formula  symmetry  system  theory  remark  result  experimental value
intermetallic NiAu2CuSn2  Immm, #71  +2.25% axial strain along [001] at fixed cross-section  HSE06  -  calculated energy band gap 0.00 eV  -
indium arsenide  P4/nmm, #129  -  rev-vdW-DF2  without LO-TO splitting  top zone-centre optical mode 173 1/cm  InAs (F-43m): highest zone-centre phonon = 217 cm⁻¹ (at room temperature, by Raman scattering)
Ag10SiGe  Imm2, #44  -  MS-B86bl  -  mean density of states in a window of roughly ±0.4 eV centred on E_F 0.323 states/eV per atom  -
MgCa2NAs  P4/mmm, #123  -  LDA  -  K_0 79 GPa  -
Sn3Pb3S4Se2  P3m1, #156  -  LDA  -  E_form -0.56 eV atom⁻¹  -
antifluorite magnesium silicide  -  +2.4% [001] uniaxial strain  r2SCAN  without LO-TO splitting  top zone-centre optical mode 276 1/cm  unstrained Mg2Si (Fm-3m): highest zone-centre phonon = 266.9 cm⁻¹ (300 K, infrared-active TO mode)
intermetallic ZrIr2Zn  P4/mmm, #123  -  HSE12s  -  V/N 15.4 Å³/atom  -
LuHfNbO6 (lutetium hafnium niobium oxide)  P-31c, #163  -  r2SCAN  doubtful: two programs disagree under PBEsol  directionally averaged hole effective mass (harmonic mean) 1.252 m0  -